crystal & space group & theory & result & lab value \\
\hline
orthorhombic GaAlN$_2$ (gallium aluminum nitride) & Pmn2$_1$ & r2SCAN meta-GGA & transverse elastic wave velocity in the polycrystal 5.085 km s⁻¹; Debye temperature Θ$_D$ from the average sound velocity 758.4 K & - \\
rhombohedral AlSc$_4$N$_5$ (aluminum scandium nitride) & R-3m & HSE06 hybrid DFT & computed lowest direct band-gap energy E$_{dir}$ 2.462 eV & - \\
trigonal IrNi$_3$Si$_2$ (iridium nickel silicide) & P-3m1 & DFT (PBEsol) & computed VBM–CBM gap 0.00 eV & - \\
indium(III) nitride & - & DFT-LDA & Hill-averaged shear modulus G$_H$ 52.85 GPa; isotropic Young's modulus in the Voigt–Reuss–Hill (VRH) scheme 140.2 GPa; elastic stiffness constant C$_{11}$ 213.3 GPa; elastic stiffness constant C$_{12}$ 106.9 GPa; elastic stiffness constant C$_{13}$ 88.72 GPa; elastic stiffness constant C$_{33}$ 216.7 GPa & C12 = 104 GPa (298 K); InN (P63mc): C11 = 225 GPa (film, grazing-incidence inelastic x-ray scattering), C13 = 108 GPa (film, grazing-incidence inelastic x-ray scattering), C33 = 265 GPa (film, grazing-incidence inelastic x-ray scattering) \\